Calculated properties

Formula & Symmetry & Case & Functional & Result & measured \\
\hline
tetragonal ordered In$_{0.5}$Ga$_{0.25}$Al$_{0.25}$P & P$\bar{4}$m2 & biaxial ε$_∥$ = +0.5%, (001) plane & HSE06@PBE & calculated band gap 2.03 eV & unstrained In0.5Ga0.25Al0.25P (alloy, F-43m): band gap 2.25 eV (disordered alloy, at direct-indirect crossover composition) \\
monoclinic NaTlSb$_2$Se$_4$ & C2/m & +1% [001] uniaxial strain & PBE & volume 28.5 Å³/atom & - \\
trigonal TiW$_2$NbCo$_8$ & P3m1 & - & SevenNet-l3i5 (machine-learned potential) & bulk modulus 238 GPa & - \\
tetragonal KCdSb & P4/nmm & - & WC & volume 31.2 Å³/atom & - \\
ZnSnN2 & R3m & at 6 GPa & PBEsol & volume 13.0 Å³/atom & - \\
cubic ordered BaZr$_{0.5}$Ti$_{0.5}$O$_3$ & Fm$\bar{3}$m & - & r2SCAN0 & calculated band gap 4.85 eV & BaZr0.5Ti0.5O3 (alloy, Pm-3m): band gap 3.3 eV (diffuse reflectance) \\
wurtzite BeTe & P6$_3$mc & - & PET-MAD-S 1.6 (machine-learned potential) & bulk modulus 54 GPa & BeTe (zinc blende (B3), F-43m): bulk modulus 66.8 GPa (powder, 300 K) \\
trigonal Mg$_2$SiO$_4$ & P$\bar{3}$m1 & pressure: 7.5 GPa & r²SCAN & density 3.394 g/cm³; mean distance to the nearest neighbour 1.747 Å; shortest distance from Mg to another atom 2.002 Å & Mg2SiO4 (phase not stated) at ambient pressure: density 3.21 g/cm³ (orthorhombic) \\